Computed values

BaSe₃ [#113], +1.5% uniaxial deformation along [100] by DFT-PBEsol (remark: doubtful) -> total (electronic + ionic) dielectric constant 17
RbKMnF4 [I4mm] by DFT (LDA) -> net magnetic moment μ 0.7 μ_B/atom
wurtzite MgO [P63mc], +3% shear strain between [11-20] and [1-100] by DFT-PBEsol -> ⟨d_NN⟩ 1.972 Å, shortest Mg–X distance (X in the first shell) 1.972 Å, distance from Mg to its farthest first-shell neighbor 1.993 Å
hcp La [P63/mmc] by DFT (LDA) -> mean atomic volume 33 A^3/atom [experimental value: La (Fm-3m): volume 37.03 Å³/atom (diffraction)]